Formula; Symmetry; System; observed; Functional; Remark; Highest optical phonon frequency at Γ [cm^-1]
Al3As2Sb; Imm2; +2.4% uniaxial strain along [100], other dimensions held; -; PET-MAD-S 1.6+D3(BJ) (machine-learned potential); without LO-TO splitting; 346
SnRbCsI6; F-43m; -; -; DFT (PBEsol); without LO-TO splitting; 158
GeSi7; Cmm2; at 3 GPa; -; Tersoff (force field); without LO-TO splitting; 596
caesium chloride; Pm-3m; biaxially strained by -3% in the (110) plane; CsCl (Pm-3m): highest zone-centre phonon = 101 cm⁻¹ (film, far-infrared transmission); AM05; without LO-TO splitting; 114